Computed values

## TaW₃Se₈ in Pmm2, biaxial ε∥ = -1.6%, (010) plane
r2SCAN+D3(BJ) results
lattice constant a: 3.286 Å
lattice constant b: 13.04 Å
lattice constant c: 5.694 Å
density: 9.287 g/cm³
mean distance to the nearest neighbour: 2.529 Å
shortest distance from W to its first shell of neighbours: 2.521 Å

## MnB₄ in Pnnm, uniaxial strain ε = +1.5% along [001]
GGA-PBEsol results
lattice constant a: 4.551 Å
lattice constant b: 5.328 Å
lattice constant c: 2.963 Å
density: 4.539 g/cm³
mean distance to the nearest neighbour: 1.769 Å
shortest distance from Mn to its first shell of neighbours: 2.001 Å
expt.: unstrained MnB4 (monoclinic): density 4.45 g/cm³ (theoretical density)

## kesterite Cu₂ZnGeS₄, uniaxial strain ε = -1% along [110]
r²SCAN results
lattice constant a: 5.280 Å
lattice constant c: 10.59 Å
density: 4.428 g/cm³
mean distance to the nearest neighbour: 2.269 Å
shortest distance from Cu to its first shell of neighbours: 2.278 Å
longest distance from Cu to its first shell of neighbours: 2.301 Å
expt.: unstrained Cu2ZnGeS4 (I-4): a = 5.342, c = 10.51 Å (X-ray diffraction); unstrained Cu2ZnGeS4 (orthorhombic wurtz-stannite, Pmn21): density 4.37 g/cm³ (observed)

## Cs₂LiVI₆ in P3̄m1
r²SCAN results
lattice constant a: 8.188 Å
lattice constant c: 6.924 Å
density: 4.482 g/cm³
mean distance to the nearest neighbour: 3.070 Å
shortest distance from Cs to its first shell of neighbours: 4.095 Å
longest distance from Cs to its first shell of neighbours: 4.387 Å

## AgIn₄AlSe₈ in P4̄2m
r²SCAN results
lattice constant a: 5.840 Å
lattice constant c: 11.69 Å
density: 5.108 g/cm³
mean distance to the nearest neighbour: 2.516 Å

## UAu₂Si₂ in P4/nmm
GGA-PBEsol results
remark: not the ground state
lattice constant a: 4.315 Å
lattice constant c: 9.761 Å
density: 12.57 g/cm³
mean distance to the nearest neighbour: 2.590 Å

## CoNi5 in Amm2
GGA-PBEsol results
lattice constant a: 4.002 Å
lattice constant b: 2.447 Å
lattice constant c: 12.76 Å
density: 9.369 g/cm³
mean distance to the nearest neighbour: 2.441 Å

## Ge₉Si₂C in P3m1
r²SCAN results
lattice constant a: 3.856 Å
lattice constant c: 19.13 Å
density: 4.867 g/cm³
mean distance to the nearest neighbour: 2.319 Å